With DFT (PBE), we obtain for theta-Ga₂Cu in P4/mmm a volume per atom of 16.0 Å3/atom. Experiment gives it a volume of 15.59 Å³/atom (diffraction).
With SevenNet-l3i5 (machine-learned potential), we obtain for InTiMgC in P-6m2 a volume per atom of 16.6 Å3/atom.
With AM05, we obtain for Au₂Th in P6/mmm (at 6 GPa) a volume per atom of 20.8 Å3/atom. When Au2Th (P6/mmm) at ambient pressure is measured, the volume is 22.25 Å³/atom (diffraction).
Calculations on In₃Mg₅ in P3m1 with DFT (PBEsol) yield a volume per atom of 23.2 Å3/atom.
With LAK, we obtain for AuIrNdSi₃ in P-6m2 a volume per atom of 17.7 Å3/atom.
With DFT-LDA, we obtain for Al₈YK in C2/m a volume per atom of 20.3 Å3/atom.
With DFT (PBE), we obtain for hafnium monosilicide in Cmmm a volume per atom of 17.8 Å3/atom. Experiment gives HfSi (Pnma) a volume of 16.97 Å³/atom (diffraction).
Calculations on copper(I) aluminate in R-3m with DFT (PBE) yield a volume per atom of 9.6 Å3/atom. Experiment gives CuAlO2 (R-3m) a volume of 10.04 Å³/atom (diffraction).
With DFT (PBEsol), we obtain for InSc₆YN₈ in C2/m (at 3 GPa) a volume per atom of 11.7 Å3/atom.
With r2SCAN meta-GGA, we obtain for TiHfPb₂O₆ in P4/mmm (at 9 GPa) a volume per atom of 12.6 Å3/atom.
Calculations on Cu₂Co in P-3m1 with DFT (PBEsol) yield a volume per atom of 11.0 Å3/atom.
Calculations on ordered Mg₀.₇₅Cd₀.₂₅F₂ in Pmmm with DFT (PBE) yield a volume per atom of 12.8 Å3/atom.